DFT results

With r²SCAN, we obtain for Sr2Ir3Ge [R-3m] a volume of 19.1 Å³/atom.

With r²SCAN+rVV10, we obtain for PdSe [R-3m] a volume of 20.4 Å³/atom. When PdSe (P42/mbc) is measured, the volume is 19.50 Å³/atom (153 K, diffraction).

With r²SCAN, we obtain for a He interstitial defect in Ti5Nb5Ge6 [Cm] a binding energy E_b of one inserted He atom of -3.16 eV, a ΔV on adding one He atom of 4.6 Å3 and a change in total magnetic moment of the cell on adding one He atom of 0.00 μ_B.

With r²SCAN+rVV10, we obtain for the (110) surface of Ba2ZnPN [C2/m] a surface energy γ of 0.50 J m-2.

With HSE06, we obtain for LaMgFeH7 [R-3m] a theoretical band gap of 2.70 eV.

Calculations on Na3NO4 [R3c] with GGA-PBEsol yield a magnetic moment of 0.00 μB/atom.

Calculations on SrNiSi [Pnma] with r²SCAN yield a formation energy of -0.54 eV per atom.

With vdW-DF3-opt2, we obtain for Cs2F [P-3m1] a magnetic moment of 0.00 μB/atom.

With r²SCAN, we obtain for a (110)-oriented surface of PtSi53 [F-43m] a surface energy γ of 1.58 J m-2.

Calculations on Y2MgTe4 [R-3m] with r²SCAN+rVV10 yield a barrier height for layer gliding of 2.36 meV Å⁻².

Calculations on Bi2AcO4I [P4/mmm] with DD-r²SCANH with spin-orbit coupling yield a theoretical band gap of 1.96 eV.

With GGA-PBEsol, we obtain for Be4WO7 [P6_3mc] a magnetic moment of 0.00 μB/atom.

Calculations on PbFCl-type BaIF with r²SCAN+rVV10 yield a formation energy of -3.24 eV per atom.

Calculations on YNiBeC [P4/nmm] with r²SCAN yield a volume of 13.1 Å³/atom.

With HSE06, we obtain for spinel Y2CdSe4 [Fd-3m] a theoretical band gap of 1.48 eV.

With HSE06, we obtain for chalcopyrite LiGaTe2 a theoretical band gap of 2.50 eV. Experiment gives it a band gap of 2.31 eV (chalcopyrite).

With r²SCAN, we obtain for cubic BaBiO3 [Fm-3m] a volume of 16.7 Å³/atom. In experiments on it, the volume is 16.90 Å³/atom (diffraction).

Calculations on Ba2ScAuSi2 [P-4m2] with r²SCAN+rVV10 yield a mass density of 5.91 g cm⁻³, an energy above the convex hull of competing phases of 88 meV/atom, a cohesive energy (E_coh) of 4.33 eV per atom and a density of states at the Fermi level of 0.12 per eV per atom.

Calculations on silver deposited at 0.5 monolayers per second on the (100) face of silver at 260 K and −2% strain with PBE barriers and bonds in kinetic Monte Carlo yield a log₁₀ of the nucleation density in islands/cm² of 12.71 and an uncovered seed fraction at 1 ML of 15.6 %.

Calculations on GaP, doped with 10^17 cm⁻³ Be, grown at 900 °C with anion share 0 with HSE (33% exact exchange) defect and phase energies in mass action yield a dopant supersaturation of -0.684 eV.

With r²SCAN, we obtain for double perovskite Ba2InSbO6 a mass density of 7.08 g cm⁻³, an energy above the convex hull of competing phases of -73 meV/atom and a cohesive energy (E_coh) of 5.02 eV per atom. In experiments on Ba2InSbO6 (tetragonal), the density is 7.33 g/cm³.

Calculations on a (0001)-oriented surface of Rb2Ca2Mg3(CO3)6 [R-3] with HSE06, with the vacuum from r²SCAN+rVV10 yield a HSE06 ionization potential of 3.15 eV and a HSE06 electron affinity of the most stable surface of -3.16 eV.

Calculations on Ga15AlO16(OH)16 [P2] with r²SCAN yield a volume of 7.7 Å³/atom.

Calculations on Ni3B [I-4] with r²SCAN yield a formation energy of -0.20 eV per atom. Experimentally, Ni3B (orthorhombic, Pnma) has a formation enthalpy of -88.9 kJ/mol (298 K).